Computed values

- hexagonal Pb₃Sc₅ (space group P6₃/mcm, #193): r2SCAN volume 24.2 Å³/atom; vs experiment: volume = 23.90 Å³/atom (diffraction)
- hexagonal NiSc₆Se₂ (space group P6̄2m, #189): r2SCAN shear modulus 41.8 GPa, Young's modulus 107 GPa, Poisson ratio 0.28, density 4.58 g/cm³, hydrostatic bulk modulus 81.0 GPa, universal anisotropy index 0.80
- monoclinic LaS₄Tl₅ (space group C2/m, #12): r2SCAN+rVV10 shifted to the HSE06 gap refractive index at 589 nm (at 23° from a) 3.64, refractive index at 589 nm (along b) 3.85, refractive index at 589 nm (at 46° from c) 4.17
- orthorhombic CeMnSi₂ (space group Cmcm, #63): r2SCAN absorption of a small sphere in water (400 to 700 nm) 13 μm²/μm³, absorption of a small sphere in water (700 to 1350 nm) 5.3 μm²/μm³